First-principles data

HSE12 gives tetragonal Co₂Pt₃Cu in #123 a calculated E_g of 0.00 eV.

SCAN+rVV10 gives tetragonal LiAl₃In₂S₄Se₄ in #81 a calculated E_g of 2.11 eV.

HSEsol predicts that the (10-11) surface of Cu7In6 in R-3m (8.9 Å film) has a calculated E_g of 0.00 eV.

HSE12s gives a (110) surface slab of RuNi₂Cu₂Al₅ (about 8 Å thick (on the ordered crystal's own axes), with Pt for the outermost Al) a calculated E_g of 0.00 eV.

AM05 predicts that monoclinic V₂Co₂RhPt in #6 has a calculated E_g of 0.00 eV.

r2SCAN predicts that orthorhombic TiNbRu₃Al(010) surface in #38 (8.6 Å film) has a calculated E_g of 0.00 eV.

HSE06 gives a (101) film of NbIr (about 9 Å thick, with V for the outermost Nb) a calculated E_g of 0.00 eV.

HISS gives half-Heusler ZrPdGe in F-43m a calculated E_g of 0.84 eV.

optB88-vdW predicts that hexagonal Sc₂HfZn₆ in #191 has a calculated E_g of 0.00 eV.

HSE06+D3(BJ) predicts that monoclinic HfNbS₂Te₂ in #8 has a calculated E_g of 0.00 eV.

OFR2 gives tetragonal Mg₅PdAg₄ in #123 a calculated E_g of 0.00 eV.

r2SCAN predicts that orthorhombic CaMg₅ZnCu in #44 has a calculated E_g of 0.00 eV.

PBEsol predicts that a (11-20) surface slab of MgTi₃O₆ (about 8 Å thick (on the ordered crystal's own axes), with C for the outermost O) has a calculated E_g of 0.33 eV.

MGGAC predicts that tetragonal BaAu₂SnSb(100) surface in #119 (9.4 Å film) has a calculated E_g of 0.00 eV.

HSE06 predicts that the (100) surface of IrCuZnGa in I-4m2 (9.5 Å film) has a calculated E_g of 0.00 eV.

LDA gives tetragonal Zr₄CoPt(101) surface in #124 (8.3 Å film) a calculated E_g of 0.00 eV.

r²SCAN+D3(BJ)-ATM gives the (100) surface of MgZn2SSe2 in Imm2 (9.9 Å film) a calculated E_g of 2.74 eV.

PBEsol gives the (110) surface of Sn2Zr3Se8 in C2/m (20.0 Å film) a calculated E_g of 0.46 eV.

r²SCAN+rVV10 predicts that Mn8Si in I4/mmm has a calculated E_g of 0.00 eV.

LDA+U gives rhombohedral LuCuO₃ in #167 a calculated E_g of 0.00 eV.

HSE06 predicts that rhombohedral PdZnF₆(11-20) surface in #148 (12.5 Å film) has a calculated E_g of 2.79 eV.

HSEsol gives tetragonal Ti₂In₅(100) surface in #127 (9.9 Å film) a calculated E_g of 0.00 eV. Experiment gives bulk Ti2In5 (P4/mbm) a band gap of 0 eV (metallic, no gap).

HSE06 gives monoclinic Cu₂ZrTeS₂ in #12 a calculated E_g of 0.72 eV.

LDA predicts that tetragonal HfTiN₂(001) surface in #141 (4.4 Å film) has a calculated E_g of 0.00 eV.